| formula | symmetry | case | functional | remark | result | experiment |
|---|---|---|---|---|---|---|
| OsSbTe | No. 14 | - | r2SCAN | - | calculated widest band gap in the vicinity of the Fermi level 0.967 eV; calculated electronic gap between occupied and empty levels 0.967 eV | - |
| Cu₃PS₄ | No. 31 | Te-on-Cu substitution (TeCu) (site 1 of 2), 1 in 12 | PBEsol+D3(BJ) | doubtful | calculated widest band gap in the vicinity of the Fermi level 0.204 eV | - |
| indium gallium nitride In₄Ga₃N₇ | No. 8 | - | HSE06 | - | calculated widest band gap in the vicinity of the Fermi level 1.040 eV; calculated electronic gap between occupied and empty levels 1.040 eV | - |
| sodium thorium fluoride Na₂ThF₆ | No. 150 | - | PBEsol | - | calculated widest band gap in the vicinity of the Fermi level 6.672 eV; calculated electronic gap between occupied and empty levels 6.672 eV | - |
| Ag6SiSO8 | I41/amd | Ta substituting for Ag (5-fold site), 1 in 12 | AM05 | - | calculated widest band gap in the vicinity of the Fermi level 0.260 eV; calculated electronic gap between occupied and empty levels 0.000 eV | - |
| GeAl2O4 | Ama2 | - | SCAN | - | calculated widest band gap in the vicinity of the Fermi level 4.526 eV; calculated electronic gap between occupied and empty levels 4.526 eV | - |
| NaBa4B3N6 | Im-3m | O substituting for N, 1 in 12 | HSE06 | - | calculated widest band gap in the vicinity of the Fermi level 2.760 eV; calculated electronic gap between occupied and empty levels 0.000 eV | - |
| Ge₃N₄ | No. 141 | B-on-Ge substitution (BGe) (4-fold site), 1 in 12 | HSE06 | - | calculated widest band gap in the vicinity of the Fermi level 3.135 eV; calculated electronic gap between occupied and empty levels 0.000 eV | - |
| Ruddlesden-Popper K₃Zn₂F₇ | - | - | PBEsol | - | calculated widest band gap in the vicinity of the Fermi level 4.066 eV; calculated electronic gap between occupied and empty levels 4.066 eV | - |
| Al₂SSe₂ | No. 44 | - | HSE06 | - | calculated widest band gap in the vicinity of the Fermi level 3.288 eV; calculated electronic gap between occupied and empty levels 3.288 eV | - |
| ordered AlP₀.₅As₀.₅ | No. 146 | - | rev-vdW-DF2 | - | calculated widest band gap in the vicinity of the Fermi level 0.747 eV; calculated electronic gap between occupied and empty levels 0.747 eV | - |
| intermetallic Cs₂AuBi | No. 63 | neutral Bi-on-Au antisite (BiAu), 32-atom cell | PBEsol | - | calculated widest band gap in the vicinity of the Fermi level 0.426 eV; calculated electronic gap between occupied and empty levels 0.426 eV | - |
| Pt2S3Se | - | Te substituting for S (site 1 of 3) in a sheet, 5.56% Te | HSEsol | - | calculated widest band gap in the vicinity of the Fermi level 2.280 eV; calculated electronic gap between occupied and empty levels 2.280 eV | - |
| Na2CaP2O7 | P-1 | Sb substituting for P (site 2 of 2), 1 in 8 | RS-DDH | - | calculated widest band gap in the vicinity of the Fermi level 7.910 eV; calculated electronic gap between occupied and empty levels 7.910 eV | - |
| cesium silver cadmium telluride CsAgCdTe₂ | No. 119 | Zn-on-Cd substitution (ZnCd), 1 in 5 | DSH | - | calculated widest band gap in the vicinity of the Fermi level 2.076 eV; calculated electronic gap between occupied and empty levels 2.076 eV | - |
| strontium ruthenium cobalt oxide SrRuCoO₆ | No. 149 | neutral Ru self-interstitial (Ruᵢ), 27-atom cell | HSE03 | - | calculated widest band gap in the vicinity of the Fermi level 0.389 eV; calculated electronic gap between occupied and empty levels 0.288 eV; cell spin magnetic moment 3 μB; largest local magnetic moment (spin contribution) 1.927 μB | - |
| Lu₂Si₂O₇ | No. 14 | neutral interstitial He atom (Heᵢ), 44-atom cell | PBEsol | - | calculated widest band gap in the vicinity of the Fermi level 4.913 eV; calculated electronic gap between occupied and empty levels 4.913 eV | undoped Lu2Si2O7 (C2/m): optical gap 7.15 eV (10 K, exciton peak in synchrotron VUV luminescence excitation) |
| hafnium tin sulfide HfSnS₄ | No. 156 | Nb-on-Hf substitution (NbHf) (site 1 of 2), 1 in 6 | HSE06+D3(BJ) | - | calculated widest band gap in the vicinity of the Fermi level 0.746 eV; calculated electronic gap between occupied and empty levels 0.310 eV; cell spin magnetic moment 1 μB; largest local magnetic moment (spin contribution) 0.681 μB | - |
| indium gallium zinc oxide InGaZnO₄ | No. 160 | Ca-on-In substitution (CaIn), 1 in 4 | DD-RSH-CAM | - | calculated widest band gap in the vicinity of the Fermi level 3.403 eV; calculated electronic gap between occupied and empty levels 0.000 eV; cell spin magnetic moment 1 μB; largest local magnetic moment (spin contribution) 0.123 μB | undoped InGaZnO4 (R-3m): band gap 3.27 eV (powder, optical gap) |
| ordered InP₀.₇₅As₀.₂₅ | No. 156 | S-on-As substitution (SAs) (site 1 of 2), 1 in 6 | r2SCAN+D4 | - | calculated widest band gap in the vicinity of the Fermi level 0.627 eV; calculated electronic gap between occupied and empty levels 0.000 eV | - |
| BaFeTeO6 | P312 | - | r2SCANh | doubtful | calculated widest band gap in the vicinity of the Fermi level 2.160 eV | - |
| ZnAl2SnN4 | Pm | neutral Li interstitial, 32-atom cell | HSE06 | - | calculated widest band gap in the vicinity of the Fermi level 1.959 eV; calculated electronic gap between occupied and empty levels 0.000 eV | - |
| cubic SnO₂ | No. 205 | Lu-on-Sn substitution (LuSn), 1 in 8 | r2SCAN | - | calculated widest band gap in the vicinity of the Fermi level 1.947 eV; calculated electronic gap between occupied and empty levels 0.000 eV | undoped SnO2 (rutile, P42/mnm): band gap 3.5 eV |
| magnesium gold fluoride MgAuF₅ | No. 2 | Fe-on-Mg substitution (FeMg), 1 in 4 | DD-r2SCANH | - | calculated widest band gap in the vicinity of the Fermi level 5.045 eV; calculated electronic gap between occupied and empty levels 5.045 eV; cell spin magnetic moment 4 μB; largest local magnetic moment (spin contribution) 4.388 μB | - |